First-principles data

* Ta [Im-3m], at 4 GPa: DFT-PBE cell volume per atom 18 Å3/atom; vs lab value: Ta (Im-3m) at ambient pressure: volume 18.01 Å³/atom (diffraction)
* orthorhombic TiWO5 [Amm2], -1.2% isotropic strain within the (001) plane: DFT (r2SCAN) cell volume per atom 13 Å3/atom
* orthorhombic Pb3C2Ge [Cmc21]: DFT-PBEsol cell volume per atom 22 Å3/atom
* rhombohedral zinc tin nitride [R3m], at 3 GPa: PET-MAD-S 1.6 (machine-learned potential) cell volume per atom 13 Å3/atom
* Cu2InGaSe4 [I-4], +1.5% biaxial strain in the (100) plane: DFT-PBEsol cell volume per atom 23 Å3/atom
* TaCoAl2 [Fmmm], +0.8% uniaxial strain along [010]: PET-OMat-S (machine-learned potential) cell volume per atom 15 Å3/atom
* monoclinic CoSb2 [P21/c], +1% biaxial strain in the (001) plane: DFT-PBEsol cell volume per atom 20 Å3/atom
* hexagonal niobium nitride [P63mc]: PET-OMat-S (machine-learned potential) cell volume per atom 13 Å3/atom; vs lab value: NbN (Fm-3m): volume 10.50 Å³/atom (diffraction)
* orthorhombic Hf3Nb5C2N6 [Amm2], +2% isotropic strain within the (001) plane: DFT-PBE cell volume per atom 12 Å3/atom
* trigonal ordered W0.5Mo0.5N [P3m1]: DFT-PBE cell volume per atom 12 Å3/atom
* trigonal ordered Ga0.5Al0.5As0.5Sb0.5 [P3m1], +1% isotropic strain within the (0001) plane: PET-OMAD-S (machine-learned potential) cell volume per atom 26 Å3/atom
* cubic iron [I-43m]: DFT (LDA) (remark: doubtful) cell volume per atom 10 Å3/atom; vs lab value: Fe (Im-3m): volume 11.64 Å³/atom (10 K, diffraction)